We ran GGA-PBEsol on YZrB4 [P6/mmm] (2 + 2 superlattice) and found that its volume is 10.9 Å³/atom.
We ran DFT-LDA on SnSb2Te4 [R-3m] (-2.4% isotropic strain within the (0001) plane) and found that its lowest optical phonon at the zone centre (negative if imaginary) is 38.24 cm⁻¹.
When In3CdBa [I-4m2] (uniaxially strained by +2% along [100], zero transverse strain) is calculated with r²SCAN (remark: without LO-TO splitting), the top optical phonon is 151 cm-1.
In the lab, unstrained Sb (R-3m) shows a volume of 29.96 Å³/atom (4 K, diffraction). When rhombohedral Sb [R-3m] (+0.5% biaxial strain in the (11-20) plane) is calculated with PBEsol+SOC, the volume is 30.1 Å³/atom.
We ran GGA-PBEsol on VNbTaN3 [Amm2] (remark: without LO-TO splitting) and found that its top optical phonon is 635 cm-1.
We ran GGA-PBEsol on NbAg5 [P4/mmm] and found that its volume is 16.7 Å³/atom.
When Al4Cu3Ru [P4/mmm] is calculated with HISS, the lowest optical phonon at the zone centre (negative if imaginary) is 96.30 cm⁻¹.
We ran HSE on GaCsAsH [P3m1] and found that its calculated band gap is 1.69 eV.